formula, space group, system, method, remark, result, measured
Hf2Nb2Al3, P6/mmm, on the lattice of Hf2Zr2Al3, r²SCAN, -, average DOS within approximately ±0.2 eV of the Fermi level 0.722 states/eV per atom, -
Pt₂Cd, "P-3m1, No. 164", -, MS0, -, average DOS within approximately ±0.2 eV of the Fermi level 0.514 states/eV per atom; Fermi velocity averaged over the Fermi surface 6.420 10⁵ m/s, -
La₂Au₄Zn₂GaSn, "C222, No. 21", -, PBEsol, -, average DOS within approximately ±0.2 eV of the Fermi level 0.570 states/eV per atom, -
SnSi7, P3m1, -1.6% uniaxial strain along [1-100], PBEsol, -, average DOS within approximately ±0.2 eV of the Fermi level 0.106 states/eV per atom; elastic strain energy 1.612 meV per atom; uniaxial stress σ (positive in tension) -1.667 GPa, -
PdO₂F, "C222₁, No. 20", -, HSE06, -, average DOS within approximately ±0.2 eV of the Fermi level 0.432 states/eV per atom, -
AlZnSn, "P6₃mc, No. 186", -, PBEsol, -, "average DOS within approximately ±0.2 eV of the Fermi level 0.348 states/eV per atom; free-carrier plasma energy averaged over all directions 6.969 eV; bare in-plane plasma frequency ωp,ab 7.106 eV; ωp ∥ c 6.686 eV; bulk resistivity × MFP, directional mean 11.07 10⁻¹⁶ Ω m²; resistivity–mean free path product in the basal plane 10.69 10⁻¹⁶ Ω m²", -
RhPt2Zn, Cmmm, -, HSEsol, -, average DOS within approximately ±0.2 eV of the Fermi level 0.553 states/eV per atom; Fermi velocity averaged over the Fermi surface 6.544 10⁵ m/s; G_VRH 115.5 GPa; Hill Young's modulus EH 302.0 GPa; Poisson's ratio νH in the Hill approximation 0.307; polycrystalline longitudinal sound velocity 4.992 km s⁻¹, -
Zr₅Ni₃, "P4/mmm, No. 123", -, HSEsol+SOC, -, average DOS within approximately ±0.2 eV of the Fermi level 0.713 states/eV per atom, -
Au₂CuSn, "R3m, No. 160", (10-10) in-plane biaxial strain of -1%, SG4, -, average DOS within approximately ±0.2 eV of the Fermi level 0.344 states/eV per atom; Fermi velocity averaged over the Fermi surface 9.625 10⁵ m/s; average in-plane stress (σxx + σyy)/2 (tensile > 0) -0.333 GPa, -
CaLa₂PtN, "P4/mmm, No. 123", -, PBEsol, -, average DOS within approximately ±0.2 eV of the Fermi level 0.853 states/eV per atom, -
MgYPdRh, "F-43m, No. 216", in the MgYPdAu lattice, LDA, "doubtful: the average over energy may be far from the value at the Fermi level itself, and can even change the other way", average DOS within approximately ±0.2 eV of the Fermi level 0.480 states/eV per atom, -
Ti₂RuZn, "P4/mmm, No. 123", uniaxially strained by +1% along [001], r²SCAN, -, average DOS within approximately ±0.2 eV of the Fermi level 0.401 states/eV per atom; Fermi velocity averaged over the Fermi surface 3.264 10⁵ m/s; elastic strain energy 0.644 meV per atom; uniaxial stress σ (positive in tension) 1.290 GPa, -
HfSeTe, P3m1, -, rMS-RPBEl, -, average DOS within approximately ±0.2 eV of the Fermi level 0.152 states/eV per atom; Fermi velocity averaged over the Fermi surface 3.262 10⁵ m/s, -
W₂TiAl, "P4₂/mmc, No. 131", -, HISS, -, average DOS within approximately ±0.2 eV of the Fermi level 0.766 states/eV per atom, -
NiGe, Pmmn, on the lattice of NiSi, SCAN+rVV10, -, average DOS within approximately ±0.2 eV of the Fermi level 0.251 states/eV per atom; Fermi velocity averaged over the Fermi surface 6.836 10⁵ m/s, -
LaZn₂GaAl, "Imm2, No. 44", -, PBEsol, -, average DOS within approximately ±0.2 eV of the Fermi level 0.289 states/eV per atom, -
RhPdCuAl, "F-43m, No. 216", P = 6 GPa, HSE06, -, average DOS within approximately ±0.2 eV of the Fermi level 0.160 states/eV per atom; Fermi velocity averaged over the Fermi surface 10.13 10⁵ m/s, -
BaPdPbSi2, I4mm, -, r²SCAN, -, average DOS within approximately ±0.2 eV of the Fermi level 0.366 states/eV per atom, -
BaCdPt2In, F222, -, OFR2, -, average DOS within approximately ±0.2 eV of the Fermi level 0.464 states/eV per atom, -
InSnSb, P63mc, -1.2% uniaxial strain along [0001], HSEsol+SOC, doubtful, average DOS within approximately ±0.2 eV of the Fermi level 0.340 states/eV per atom, -
AlB2-type MgB₂, -, -, PBEsol, -, "average DOS within approximately ±0.2 eV of the Fermi level 0.233 states/eV per atom; Fermi velocity averaged over the Fermi surface 8.424 10⁵ m/s; free-carrier plasma energy averaged over all directions 7.115 eV; bare in-plane plasma frequency ωp,ab 7.266 eV; ωp ∥ c 6.804 eV; bulk resistivity × MFP, directional mean 8.967 10⁻¹⁶ Ω m²", "plasma energy 6.3 eV (in the basal plane, 295 K, ellipsometry and reflectivity), plasma energy 6.3 eV (roughly, along c, from the spectral weight below 1.7 eV, at room temperature, by ellipsometry and reflectivity, on a single crystal)"
Fe4Pd5, I4/mmm, -, WC, -, average DOS within approximately ±0.2 eV of the Fermi level 1.032 states/eV per atom; spin polarization near EF -62.23 %; largest atomic spin magnetic moment 2.908 Bohr magnetons, -
Ag₄Pd₄Ge, "I4/mmm, No. 139", -, HISS, -, average DOS within approximately ±0.2 eV of the Fermi level 0.296 states/eV per atom, -
YPt2Cu, I4/mmm, -, HSE06, -, average DOS within approximately ±0.2 eV of the Fermi level 0.255 states/eV per atom; Fermi velocity averaged over the Fermi surface 8.116 10⁵ m/s, -